Simulation summary

[r2SCAN+rVV10] triclinic F4Ga2O (space group P-1, #2): shear modulus μ = 57 GPa, Young modulus = 145 GPa
[HSEsol] Li2Ti3Pd2AuIn3 (space group P3m1): theoretical E_gap = 0.7 eV
[r2SCAN] orthorhombic BW (space group Pnma, #62): incompressibility = 356 GPa; vs experimental value: BW (I41/amd): bulk modulus = 381 GPa (powder, radial X-ray diffraction in a diamond anvil cell to 36 GPa)
[r2SCAN+U] triclinic Cu3O19Ta7 (space group P-1, #2): incompressibility = 224 GPa
[r2SCAN] ScVN2 (space group P63/mmc): mass density = 5.31 g cm⁻³, crystal binding energy relative to isolated atoms = 6.27 eV per atom
[r2SCAN] trigonal MoO4Tl (space group P-3, #147): formation enthalpy = -1.7 eV per atom
[r2SCAN] orthorhombic Al2GaP3 (space group Amm2, #38): mass density = 2.84 g cm⁻³, energy above the convex hull of competing phases = 121 meV/atom, crystal binding energy relative to isolated atoms = 3.91 eV per atom
[r2SCAN] tetragonal Al4Ga3Zn (space group P4/mmm, #123): mean atomic volume = 16 Å³ per atom